First-principles data

With r²SCAN+rVV10, we obtain for monoclinic KMnF4 (P2/c, #13) (remark: the magnetic order is undecided) a max. atomic moment of 3.18 μB, a Js of 0.00 T and an E(lowest non-FM order) − E(FM) of 0.0 meV per magnetic atom. Experiment gives KMnF4 (P21/c) an ordered moment of 2.83 μB (for Mn, 1.5 K, neutron powder diffraction).
Calculations on orthorhombic Ca2MnO3 (Pmmn, #59) with r²SCAN+U yield a max. atomic moment of 4.27 μB, a Js of 0.00 T and an E(lowest non-FM order) − E(FM) of -17 meV per magnetic atom.
Calculations on ZnCo2MnO4 (R-3m) with r²SCAN+U+rVV10 yield a max. atomic moment of 4.20 μB and a Js of 0.00 T.
Calculations on trigonal CoMnS2 (P-3m1, #164) with r²SCAN yield a max. atomic moment of 4.18 μB, a Js of 0.37 T and an E(lowest non-FM order) − E(FM) of -94 meV per magnetic atom.
Calculations on monoclinic TiMn5Ga3Sn (Cm, #8) with r²SCAN+rVV10 yield a max. atomic moment of 3.64 μB, a Js of 1.21 T, an absolute value of the spin polarization at EF of 20 % and an E(lowest non-FM order) − E(FM) of 55 meV per magnetic atom.
With r²SCAN+U, we obtain for monoclinic MnSbO3F (Cc, #9) a max. atomic moment of 4.05 μB, a Js of 0.00 T, an absolute value of the spin polarization at EF of 0.0 % and an E(lowest non-FM order) − E(FM) of -13.8 meV per magnetic atom.
Calculations on hexagonal YMn2Co3 (P6/mmm, #191) with r²SCAN yield a max. atomic moment of 3.35 μB, a Js of 1.44 T, an absolute value of the spin polarization at EF of 52 % and an E(lowest non-FM order) − E(FM) of 103 meV per magnetic atom.
With r²SCAN, we obtain for orthorhombic MnPtSi (Pnma, #62) a max. atomic moment of 3.69 μB, a Js of 0.94 T and an absolute value of the spin polarization at EF of 0.0 %. Measurements on it find a saturation moment per atom of 0.9667 μB (powder, in a saturating field, 1.8 K, SQUID magnetometry).
With r²SCAN+U, we obtain for monoclinic MgCr2O4 (P2/m, #10) a max. atomic moment of 2.41 μB, a Js of 0.00 T and an E(lowest non-FM order) − E(FM) of -55 meV per magnetic atom. In experiments on MgCr2O4 (I41/amd), the ordered moment is 1.63 μB (for Cr, neutron powder diffraction).
Calculations on cubic U4Ir7Si6 (Im-3m, #229) with r²SCAN yield a max. atomic moment of 2.01 μB, a Js of 0.00 T, an absolute value of the spin polarization at EF of 0.0 % and an E(lowest non-FM order) − E(FM) of -22 meV per magnetic atom.
With r²SCAN, we obtain for tetragonal CsFeGeO4 (I-4, #82) a max. atomic moment of 3.72 μB, a Js of 0.00 T and an E(lowest non-FM order) − E(FM) of -32 meV per magnetic atom.
Calculations on LiNiFeV2O8 (P1) with r²SCAN+U yield a max. atomic moment of 4.00 μB, a Js of 0.00 T and an E(lowest non-FM order) − E(FM) of -8 meV per magnetic atom.